Task: estimate the r²SCAN result for Sr2PdGa2 [C2/m, #12].
Answer: 46 component of the elastic stiffness tensor in Voigt notation 8.4 GPa

Q: What does r²SCAN give for tetragonal perovskite lead titanium oxide?
A: The 11 component of the elastic stiffness tensor in Voigt notation is 220 GPa, the 12 component of the elastic stiffness tensor in Voigt notation is 101 GPa, the 13 component of the elastic stiffness tensor in Voigt notation is 65.2 GPa, the 33 component of the elastic stiffness tensor in Voigt notation is 45.8 GPa, the 44 component of the elastic stiffness tensor in Voigt notation is 51.3 GPa and the 66 component of the elastic stiffness tensor in Voigt notation is 103 GPa.
When it is measured, the C11 is 235 GPa (perovskite, 300 K, Brillouin scattering), the C12 is 90 GPa (tetragonal), the C13 is 77 GPa (single crystal, Brillouin scattering), the C33 is 66 GPa (tetragonal), the C44 is 65 GPa (perovskite, 300 K, Brillouin scattering) and the C66 is 104 GPa (tetragonal).

Task: estimate the r²SCAN result for KNdW2O8 (potassium neodymium double tungstate) [C2/m, #12].
Answer: 44 component of the elastic stiffness tensor in Voigt notation 26.0 GPa, 55 component of the elastic stiffness tensor in Voigt notation 48.9 GPa, 66 component of the elastic stiffness tensor in Voigt notation 53.3 GPa, 15 component of the elastic stiffness tensor in Voigt notation 12.5 GPa, 25 component of the elastic stiffness tensor in Voigt notation 6.1 GPa and 35 component of the elastic stiffness tensor in Voigt notation -0.8 GPa

Q: What does r²SCAN give for Co2Rh [Cm]?
A: The 44 component of the elastic stiffness tensor in Voigt notation is 103 GPa, the 55 component of the elastic stiffness tensor in Voigt notation is 96.1 GPa, the 66 component of the elastic stiffness tensor in Voigt notation is 100 GPa, the 15 component of the elastic stiffness tensor in Voigt notation is -24.7 GPa, the 25 component of the elastic stiffness tensor in Voigt notation is 32.0 GPa and the 35 component of the elastic stiffness tensor in Voigt notation is 14.3 GPa.

Task: estimate the r²SCAN+rVV10 result for ordered SrTe0.75S0.25 [P2/c, #13].
Answer: 11 component of the elastic stiffness tensor in Voigt notation 72.3 GPa, 12 component of the elastic stiffness tensor in Voigt notation 19.9 GPa, 13 component of the elastic stiffness tensor in Voigt notation 27.6 GPa, 22 component of the elastic stiffness tensor in Voigt notation 71.8 GPa, 23 component of the elastic stiffness tensor in Voigt notation 27.5 GPa and 33 component of the elastic stiffness tensor in Voigt notation 64.2 GPa

Task: estimate the r²SCAN result for monoclinic silicon diphosphate [P2_1/c, #14].
Answer: 11 component of the elastic stiffness tensor in Voigt notation 178 GPa, 12 component of the elastic stiffness tensor in Voigt notation 57.1 GPa, 13 component of the elastic stiffness tensor in Voigt notation 7.4 GPa, 22 component of the elastic stiffness tensor in Voigt notation 224 GPa, 23 component of the elastic stiffness tensor in Voigt notation 29.0 GPa and 33 component of the elastic stiffness tensor in Voigt notation 193 GPa

Task: estimate the r²SCAN result for Pb2O3 [R-3].
Answer: 11 component of the elastic stiffness tensor in Voigt notation 126 GPa, 12 component of the elastic stiffness tensor in Voigt notation 60.1 GPa, 13 component of the elastic stiffness tensor in Voigt notation 23.0 GPa, 33 component of the elastic stiffness tensor in Voigt notation 16.7 GPa, 44 component of the elastic stiffness tensor in Voigt notation 17.4 GPa and 14 component of the elastic stiffness tensor in Voigt notation 4.6 GPa

Q: What does r²SCAN give for TiMo3Mn2B4 [Amm2, #38]?
A: The 11 component of the elastic stiffness tensor in Voigt notation is 453 GPa, the 12 component of the elastic stiffness tensor in Voigt notation is 166 GPa, the 13 component of the elastic stiffness tensor in Voigt notation is 162 GPa, the 22 component of the elastic stiffness tensor in Voigt notation is 483 GPa, the 23 component of the elastic stiffness tensor in Voigt notation is 95.7 GPa and the 33 component of the elastic stiffness tensor in Voigt notation is 464 GPa.

Q: What does r²SCAN give for SrZnAl [C2/m, #12]?
A: The 44 component of the elastic stiffness tensor in Voigt notation is 30.9 GPa, the 55 component of the elastic stiffness tensor in Voigt notation is 20.6 GPa, the 66 component of the elastic stiffness tensor in Voigt notation is 35.6 GPa, the 15 component of the elastic stiffness tensor in Voigt notation is -6.7 GPa, the 25 component of the elastic stiffness tensor in Voigt notation is 12.3 GPa and the 35 component of the elastic stiffness tensor in Voigt notation is -12.9 GPa.

Q: What does r²SCAN give for SrLa3Ni8 [R3m, #160]?
A: The 11 component of the elastic stiffness tensor in Voigt notation is 141 GPa, the 12 component of the elastic stiffness tensor in Voigt notation is 85.1 GPa, the 13 component of the elastic stiffness tensor in Voigt notation is 82.6 GPa, the 33 component of the elastic stiffness tensor in Voigt notation is 146 GPa, the 44 component of the elastic stiffness tensor in Voigt notation is 25.7 GPa and the 14 component of the elastic stiffness tensor in Voigt notation is -2.7 GPa.

Task: estimate the r²SCAN+rVV10 result for SrAg2SiSe3S [P1, #1].
Answer: 24 component of the elastic stiffness tensor in Voigt notation -3.6 GPa, 25 component of the elastic stiffness tensor in Voigt notation 2.2 GPa, 26 component of the elastic stiffness tensor in Voigt notation 7.6 GPa, 34 component of the elastic stiffness tensor in Voigt notation -2.6 GPa, 35 component of the elastic stiffness tensor in Voigt notation -2.5 GPa and 36 component of the elastic stiffness tensor in Voigt notation 7.1 GPa

Task: estimate the r²SCAN+rVV10 result for Na3Mn4Te6 [C2/m].
Answer: 46 component of the elastic stiffness tensor in Voigt notation -5.0 GPa

Q: What does r²SCAN give for Sr2AgIn2 [C2/m, #12]?
A: The 44 component of the elastic stiffness tensor in Voigt notation is 21.6 GPa, the 55 component of the elastic stiffness tensor in Voigt notation is 15.5 GPa, the 66 component of the elastic stiffness tensor in Voigt notation is 16.5 GPa, the 15 component of the elastic stiffness tensor in Voigt notation is 2.7 GPa, the 25 component of the elastic stiffness tensor in Voigt notation is 3.2 GPa and the 35 component of the elastic stiffness tensor in Voigt notation is -1.9 GPa.

Task: estimate the r²SCAN result for BaCrO4 [Pnma].
Answer: 44 component of the elastic stiffness tensor in Voigt notation 1.5 GPa, 55 component of the elastic stiffness tensor in Voigt notation 29.2 GPa and 66 component of the elastic stiffness tensor in Voigt notation 18.0 GPa

Task: estimate the r²SCAN result for Ca6Co(CN2)2N3 [P2_12_12, #18].
Answer: 11 component of the elastic stiffness tensor in Voigt notation 133 GPa, 12 component of the elastic stiffness tensor in Voigt notation 49.4 GPa, 13 component of the elastic stiffness tensor in Voigt notation 41.1 GPa, 22 component of the elastic stiffness tensor in Voigt notation 77.7 GPa, 23 component of the elastic stiffness tensor in Voigt notation 28.1 GPa and 33 component of the elastic stiffness tensor in Voigt notation 133 GPa

Task: estimate the r²SCAN result for ZrTiN [Pmmn, #59].
Answer: 44 component of the elastic stiffness tensor in Voigt notation 76.0 GPa, 55 component of the elastic stiffness tensor in Voigt notation 81.6 GPa and 66 component of the elastic stiffness tensor in Voigt notation 111 GPa